First-principles data

| Compound | Space group | Case | measured | Theory | Remark | Result |
|---|---|---|---|---|---|---|
| Ba2NbZrO6 (barium niobium zirconium oxide) | No. 123 | - | - | r²SCAN | - | near-Fermi-level density of states (DOS, window half-width ≈ 0.2 eV) 0.234 states/eV per atom; Voigt–Reuss–Hill shear modulus 97.05 GPa; isotropic Young's modulus in the Voigt–Reuss–Hill (VRH) scheme 245.2 GPa; second-order elastic constant C11 332.7 GPa; second-order elastic constant C12 90.87 GPa; second-order elastic constant C13 95.13 GPa |
| Ga2NP | No. 187 | - | - | r2SCAN+D4 | doubtful | near-Fermi-level density of states (DOS, window half-width ≈ 0.2 eV) 0.034 states/eV per atom |
| ReMoS2Te2 | No. 156 | +1.6% isotropic strain within the (0001) plane | - | GGA-PBEsol | - | near-Fermi-level density of states (DOS, window half-width ≈ 0.2 eV) 0.477 states/eV per atom |
| cubic perovskite PbMoO3 | No. 221 | - | - | PBEsol+U | - | near-Fermi-level density of states (DOS, window half-width ≈ 0.2 eV) 0.410 states/eV per atom |
| CdSnTe3 (cadmium tin telluride) | No. 160 | +1.5% uniaxial deformation along [1-100] | - | GGA-PBE | - | near-Fermi-level density of states (DOS, window half-width ≈ 0.2 eV) 0.573 states/eV per atom; E(ε) − E(0) 0.651 meV atom⁻¹; longitudinal stress in uniaxial tension (+) or compression (−) 0.552 GPa |
| ThIr2Si2 (thorium iridium silicide) | No. 129 | - | - | LAK | - | near-Fermi-level density of states (DOS, window half-width ≈ 0.2 eV) 0.454 states/eV per atom |
| Au2BaSnO4 | P-3m1 | - | - | WC | - | near-Fermi-level density of states (DOS, window half-width ≈ 0.2 eV) 0.687 states/eV per atom |
| AlB3N2Sb2 | No. 25 | - | - | rVV10 | - | near-Fermi-level density of states (DOS, window half-width ≈ 0.2 eV) 0.317 states/eV per atom |
| PtNiAl3 intermetallic | No. 156 | -1% isotropic strain within the (11-20) plane | - | GGA-PBEsol | - | near-Fermi-level density of states (DOS, window half-width ≈ 0.2 eV) 0.209 states/eV per atom; E(ε) − E(0) 2.835 meV atom⁻¹; average in-plane normal stress (+ tensile, − compressive) -3.122 GPa |
| Co | No. 225 | - | Young's modulus 199.7 GPa (β (fcc), 298 K); Co (P63/mmc): shear modulus 76.5 GPa; Co (cubic close-packed (fcc), nanocrystalline, Fm-3m): ordered moment 1.8 μB (film, 21.6 nm, for Co, 300 K, SQUID magnetometry) | GGA-PBE | - | near-Fermi-level density of states (DOS, window half-width ≈ 0.2 eV) 1.130 states/eV per atom; mean Fermi speed 3.823 10⁵ m/s; spin polarization P close to the Fermi level -73.63 %; max. atomic spin moment m_s 1.698 μB; Voigt–Reuss–Hill shear modulus 100.8 GPa; isotropic Young's modulus in the Voigt–Reuss–Hill (VRH) scheme 262.7 GPa |
| AuCu3Sn4 intermetallic | No. 10 | +1.5% isotropic strain within the (001) plane | - | GGA-PBEsol | - | near-Fermi-level density of states (DOS, window half-width ≈ 0.2 eV) 0.330 states/eV per atom; average in-plane normal stress (+ tensile, − compressive) 1.643 GPa |
| CuPt-ordered Ga2AsSb | R3m | -0.75% biaxial strain in the (0001) plane | - | LDA | - | near-Fermi-level density of states (DOS, window half-width ≈ 0.2 eV) 0.021 states/eV per atom; E(ε) − E(0) 1.234 meV atom⁻¹; average in-plane normal stress (+ tensile, − compressive) -1.088 GPa |
| BiCoO3 (bismuth cobalt oxide) | No. 99 | P = 6 GPa | - | GGA-PBE | doubtful | near-Fermi-level density of states (DOS, window half-width ≈ 0.2 eV) 0.359 states/eV per atom |
| ErNbO4 (erbium niobium oxide) | No. 119 | +1.5% isotropic strain within the (001) plane | - | GGA-PBEsol | - | near-Fermi-level density of states (DOS, window half-width ≈ 0.2 eV) 1.062 states/eV per atom; spin polarization P close to the Fermi level -100 %; max. atomic spin moment m_s 2.854 μB; E(ε) − E(0) 5.362 meV atom⁻¹; average in-plane normal stress (+ tensile, − compressive) 3.912 GPa |
| Fe2Pt3PdNi2 intermetallic | No. 25 | -0.8% uniaxial deformation along [001] | - | LDA | - | near-Fermi-level density of states (DOS, window half-width ≈ 0.2 eV) 0.967 states/eV per atom; spin polarization P close to the Fermi level -53.38 %; max. atomic spin moment m_s 3.121 μB |
| Sr2Pd2In intermetallic | No. 15 | - | - | r²SCAN | - | near-Fermi-level density of states (DOS, window half-width ≈ 0.2 eV) 0.373 states/eV per atom |